First-principles data

A (11-20) slab of rhombohedral ordered YSc0.5In0.5N2 (R3m, no. 160) (5.0 Å film) was studied in LDA, where its computed lowest direct bandgap equals 0.605 eV.
A two-dimensional crystal of γ-GaSe (R3m, no. 160) (1 layer) was studied in HSE06@PBE, where its computed lowest direct bandgap equals 2.952 eV. As measured, GaSe (R3m) has a band gap of 2.3 eV (film, doped, 3 layers, 77 K, Scanning tunnelling spectroscopy).